{"formula": "Ti2MoSi2", "sg": "P4/mbm, tetragonal", "case": "in the unit cell of V2MoSi2", "xc": "PBEsol+SOC", "density of states within about 0.2 eV of the Fermi level [states/eV per atom]": 0.450}
{"formula": "ScC3O6H3", "sg": "R3m", "xc": "r2SCAN", "volume [Å³/atom]": 8.6}
{"formula": "HfTi2N2", "sg": "Immm, orthorhombic", "xc": "HSE06", "density of states within about 0.2 eV of the Fermi level [states/eV per atom]": 0.272, "shear modulus (Hill average) [GPa]": 151.2, "Young's modulus (Hill average) [GPa]": 368.2, "Poisson's ratio (Hill average)": 0.217, "longitudinal speed of sound in a polycrystal [km/s]": 7.134, "transverse speed of sound in a polycrystal [km/s]": 4.287}
{"formula": "BaSb", "sg": "P63/mmc, hexagonal", "xc": "MACE-MPA-0 (machine-learned potential)", "energy of formation [eV/atom]": -0.99}
{"formula": "SnGe5", "sg": "Cm, monoclinic", "case": "at 1.5 GPa", "xc": "r2SCAN", "longest distance from Ge to its first shell of neighbours [Å]": 2.611}
{"formula": "C5H13N3O3", "sg": "P-1, triclinic", "case": "biaxial ε∥ = +2%, (001) plane", "xc": "rev-vdW-DF2", "calculated smallest direct gap [eV]": 3.739}
{"formula": "CaSiSeO6", "sg": "P312, trigonal", "xc": "PBEsol", "remark": "without LO-TO splitting", "top optical phonon [cm-1]": 762}
{"formula": "ZnAl4As4S", "sg": "R3m, rhombohedral", "case": "biaxial ε∥ = -1.2%, (0001) plane", "xc": "HSE06", "volume [Å³/atom]": 22.0}
{"formula": "Mg3VNi4", "sg": "R-3m, rhombohedral", "xc": "PBEsol", "density of states within about 0.2 eV of the Fermi level [states/eV per atom]": 0.799}
{"formula": "S", "sg": "P42/mnm, tetragonal", "xc": "LDA", "volume [Å³/atom]": 20.4, "expt.": "S (Fddd): volume = 25.32 Å³/atom (diffraction)"}
{"formula": "CrCo4Ga3", "sg": "Pmmm", "xc": "r2SCAN", "remark": "doubtful", "calculated band gap [eV]": 0.00}
{"formula": "InAlW2O8", "sg": "P-3m1, trigonal", "xc": "HSE06+BSE", "median energy of the optical transitions [eV]": 8.242}
{"formula": "Cs3SbBr6", "sg": "Fm-3m, cubic", "xc": "HSE06@PBE", "calculated band gap [eV]": 3.60}
{"formula": "C8H6Se2", "sg": "P21/c, monoclinic", "xc": "rVV10", "remark": "without LO-TO splitting", "top optical phonon [cm-1]": 3153}
{"formula": "In4N2PAs", "sg": "Aem2", "xc": "r2SCAN", "energy relative to the Pmm2 order [meV/atom]": -75.25}
{"formula": "SnS2", "case": "nanosheet", "xc": "r2SCAN", "electron affinity [eV]": 5.15}